First-principles data

monoclinic Co3Se4O10Cl2 (space group C2/m) by vdW-DF2 (remark: doubtful: the moment doesn't fit the electron count, so bands are partly filled on this k-mesh) -> largest local spin magnetic moment μ_spin 2.458 μ_B
SrCaMnSe3 (space group Cmcm) by TASK (remark: not the ground state) -> largest local spin magnetic moment μ_spin 4.373 μ_B
rhombohedral Sr2Bi2NiTe2O12 (space group R-3) by HSE -> largest local spin magnetic moment μ_spin 1.754 μ_B
cubic Cs2MnCl6 (space group Fm-3m), (1 1 0) surface plane, 10.7 Å film by HSE -> largest local spin magnetic moment μ_spin 3.246 μ_B
theta-MnN, nickel substitutional on manganese (Ni_Mn), 1 in 16 by HSEsol -> largest local spin magnetic moment μ_spin 3.692 μ_B
hollandite-type MnO2, (1 1 0) surface plane, 13.7 Å film by r²SCAN (remark: not the ground state) -> largest local spin magnetic moment μ_spin 2.691 μ_B
orthorhombic BaMo2F8 (space group Immm), (0 1 0) surface plane, 4.2 Å film by r²SCAN (remark: not the ground state) -> largest local spin magnetic moment μ_spin 1.949 μ_B
tetragonal Sr2Ag2NiO2Se2 (space group I4/mmm) by HISS -> largest local spin magnetic moment μ_spin 1.755 μ_B
A-type Y2O3 (space group P-3m1), phosphorus substitutional on oxygen (P_O) (6-fold site), 1 in 18 by r²SCAN (remark: doubtful: differences from other cells or methods may come from unequal k-meshes, smearings or other settings) -> largest local spin magnetic moment μ_spin 0.580 μ_B
RbCrVCl6, (11-20) film, about 9 Å thick, with I for the outermost Cl by HSE -> largest local spin magnetic moment μ_spin 3.563 μ_B
Y2CoMnO6 (space group P21/c), (010) surface, 11.1 Å film by HSE12s -> largest local spin magnetic moment μ_spin 2.951 μ_B
monoclinic Ga3Al3P4As2 (space group Cm), neutral gallium vacancy (V_Ga) (site 3 of 3), 36-atom cell by optB88-vdW -> largest local spin magnetic moment μ_spin 0.201 μ_B
orthorhombic NaNpCO5 (space group Pmn2_1), (1 0 0) surface plane, 4.9 Å film by PBEsol+U+D3(BJ) -> largest local spin magnetic moment μ_spin 1.478 μ_B
NdSBr (space group P21/c), (010) surface, 7.0 Å film by GGA-PBEsol -> largest local spin magnetic moment μ_spin 3.081 μ_B
Ti3CoS6 (space group R-3), neutral Ti vacancy (site 1 of 2), 30-atom cell by r²SCAN -> largest local spin magnetic moment μ_spin 1.727 μ_B
orthorhombic TlMnCl3 (space group Pnma), (0 0 1) surface plane, 14.4 Å film by EV93 -> largest local spin magnetic moment μ_spin 4.504 μ_B
trigonal CaMn2As2 (space group P-3m1) by r²SCAN+rVV10 -> largest local spin magnetic moment μ_spin 4.158 μ_B
monoclinic VGe2O6 (space group C2/c), (0 0 1) surface plane, 7.8 Å film by HSE -> largest local spin magnetic moment μ_spin 1.635 μ_B
orthorhombic UO2Br (space group Cmcm), 2D sheet, 1 layer by TASK -> largest local spin magnetic moment μ_spin 1.175 μ_B
trigonal Na2ReI6 (space group P-31m) by GGA-PBEsol (remark: not the ground state) -> largest local spin magnetic moment μ_spin 2.519 μ_B
beta-RbCrCl3, (1 0 0) surface plane, 18.0 Å film by HSE (remark: not the ground state) -> largest local spin magnetic moment μ_spin 3.617 μ_B
MnGe4Se5 (space group I4), (100) surface, 8.7 Å film by optPBE-vdW -> largest local spin magnetic moment μ_spin 4.189 μ_B
β-Al2TiO5 (space group Cmcm), molybdenum substitutional on titanium (Mo_Ti), 1 in 6 by GGA-PBEsol (remark: doubtful: differences from other cells or methods may come from unequal k-meshes, smearings or other settings) -> largest local spin magnetic moment μ_spin 1.048 μ_B
monoclinic HfV2O6 (space group C2/m) by r²SCAN+rVV10 -> largest local spin magnetic moment μ_spin 0.796 μ_B
monoclinic NiC2N2S2 (space group C2/m) by TASK -> largest local spin magnetic moment μ_spin 1.493 μ_B; vs observed: ordered moment 1.75 μB (for Ni, 1.5 K, neutron powder diffraction)
Cs3IrF6 (space group C2/m), neutral O interstitial, 30-atom cell by HSE03 (remark: doubtful: differences from other cells or methods may come from unequal k-meshes, smearings or other settings) -> largest local spin magnetic moment μ_spin 0.764 μ_B
PbMn2Cl6 (space group P-31m), (11-20) surface, 6.4 Å film by HISS (remark: doubtful: the result may have an error that comes from the set-up or the analysis) -> largest local spin magnetic moment μ_spin 4.564 μ_B
tetragonal Ba3CaSr2Fe2O12 (space group P-4) by GGA-PBEsol -> largest local spin magnetic moment μ_spin 2.267 μ_B
triclinic CoS26 (space group P1) by r²SCAN+rVV10 -> largest local spin magnetic moment μ_spin 1.277 μ_B
tetragonal Cs4CrTe4 (space group I-42m), (1 1 0) surface plane, 5.3 Å film by GGA-PBEsol -> largest local spin magnetic moment μ_spin 2.269 μ_B
monoclinic CuF3 (space group C2/m), 2D sheet, 2 layers by HISS -> largest local spin magnetic moment μ_spin 1.334 μ_B
orthorhombic NaBa2Ni3O6 (space group Fmmm) by GGA-PBEsol -> largest local spin magnetic moment μ_spin 0.320 μ_B